Simulation summary

At the DFT (PBEsol) level, cubic Cs2SiF6 (cesium hexafluorosilicate) (Fm-3m, no. 225) (+1% uniaxial strain along [111]) shows a volume of 19 Å^3/atom. Measurements on unstrained Cs2SiF6 (Fm-3m) find a volume of 19.52 Å³/atom (diffraction).
According to PET-OMat-S (machine-learned potential), cinnabar-type CdTe (P3121) has a volume of 32 Å^3/atom. Experimentally, CdTe (F-43m) has a volume of 34.01 Å³/atom (diffraction).
At the HSE06 hybrid DFT level, a 2D sheet of CuS (copper(II) sulfide) (remark: doubtful: this k-mesh is coarse for a metal) shows an electron work function of 6.3 eV.
At the CHGNet 0.3.0 (machine-learned potential) level, monoclinic GaAl2N3 (gallium aluminum nitride) (Cm, no. 8) (+2.4% biaxial strain in the (001) plane) shows a strain energy of 9.813 meV/atom and a mean in-plane stress σ_∥ (positive = tensile) of 5.777 GPa.